Computed values

compound & symmetry & case & method & remark & result & observed \\
\hline
hcp Cu & - & - & DFT (r2SCAN) & - & cell volume per atom 11.5 Å3/atom & Cu (Fm-3m): volume = 11.83 Å³/atom (diffraction) \\
triclinic Ba$_{2}$LaO$_{6}$Ru & #2 & +2% uniaxial strain along [100], other dimensions held & HSE06@PBE & - & highest spin magnetic moment among all atomic sites 1.995 μ_B & unstrained Ba2LaO6Ru (P-1): ordered moment = 1.96 μB (powder, for Ru, neutron diffraction) \\
trigonal AlGa$_{2}$N$_{3}$ & #156 & -1.5% biaxial strain in the (0001) plane & DFT-PBEsol & - & strain along the (0001) plane normal 0.759 % & - \\
Sb$_{2}$Te$_{3}$ & - & ultrathin sheet, +1.5% biaxial strain in its plane & DFT (r2SCAN) & - & VBM depth below vacuum 5.14 eV & - \\
monoclinic AlAs$_{6}$Ga$_{3}$Sc$_{2}$ & #8 & at 1.5 GPa & hybrid DFT (HSE06) & - & theoretical band gap E$_{g}$ 0.00 eV & - \\
Bi$_{2}$Te$_{3}$ & - & ultrathin sheet & hybrid DFT (HSE06) & - & theoretical band gap E$_{g}$ 1.46 eV & - \\
MnFeCo4Ni2 & P3m1 & +1% biaxial strain in the (0001) plane & DFT-PBEsol & - & lattice parameter a 2.478 Å; cell parameter along the c axis 15.86 Å; density ρ 9.133 g/cm^3; average nearest-neighbor distance 2.420 Å; distance from manganese to the closest atom in its first coordination shell 2.373 Å; longest Mn bond length in the first coordination shell 2.478 Å & - \\
Hf$_{2}$S$_{3}$Se & - & ultrathin sheet & DFT (r2SCAN) & - & VBM depth below vacuum 6.39 eV & - \\
tetragonal Co$_{2}$MnNi$_{2}$Pt$_{3}$ & #99 & - & RPBE & doubtful & heat of formation -0.07 eV atom⁻¹ & - \\
monoclinic NiPt$_{2}$Si$_{4}$Zr & #6 & - & DFT-PBEsol & - & heat of formation -0.55 eV atom⁻¹ & - \\
cubic Cs$_{2}$F$_{6}$Si & #225 & -2% uniaxial strain along [111] & DFT (LDA) & - & theoretical lowest direct band-gap energy E$_{dir}$ 7.489 eV & - \\
Ru3MnO8 & C2/m & +3% biaxial strain in the (001) plane & DFT-PBE & - & net spin moment 0.16 μB/atom & - \\